Simulation summary

As measured, RuS2 (Pa-3) has a volume of 14.72 Å³/atom (diffraction). When pyrite-type RuS2 is calculated with r²SCAN, the volume per atom is 14.9 A^3/atom.
When GeBiInTe4 (space group I-4m2) is calculated with PBE, the volume per atom is 32.9 A^3/atom.
When HfZr2TiS8 (space group I-42m) is calculated with SevenNet-0+D3(BJ) (machine-learned potential), the volume per atom is 19.6 A^3/atom.
We ran CHGNet 0.3.0 (machine-learned potential) on Nb3MoO6 (space group R3) ((0001) in-plane biaxial strain of -0.5%) and found that its volume per atom is 12.0 A^3/atom.
We ran SevenNet-0 (machine-learned potential) on Ta2VC3 (space group Immm) and found that its volume per atom is 10.6 A^3/atom.
When GaAlNP (space group Pmm2) (uniaxial strain ∥ [100]: +0.5%) is calculated with PBE, the volume per atom is 15.5 A^3/atom.
We ran PBE on PbSi5Ge6 (space group Cm) and found that its volume per atom is 23.4 A^3/atom.
We ran PBE+D3(BJ) on ordered W0.25Mo0.75S2 (space group Pmm2) ((010) in-plane biaxial strain of +2.4%) and found that its volume per atom is 18.0 A^3/atom.
We ran PET-OMat-S+D3(BJ) (machine-learned potential) on ordered In0.25Ga0.75Se (space group P3m1) and found that its volume per atom is 25.6 A^3/atom.
We ran r²SCAN on RuNiSi4 (space group R-3m) (P = 3 GPa) and found that its volume per atom is 13.7 A^3/atom.
When Pb2HfTiO6 (space group I4/m) ((001) in-plane biaxial strain of +1.6%) is calculated with PET-MAD-S 1.6+D3(BJ) (machine-learned potential), the volume per atom is 13.2 A^3/atom.
When B2 PtAl (space group Pm-3m) is calculated with PBEsol, the volume per atom is 14.3 A^3/atom.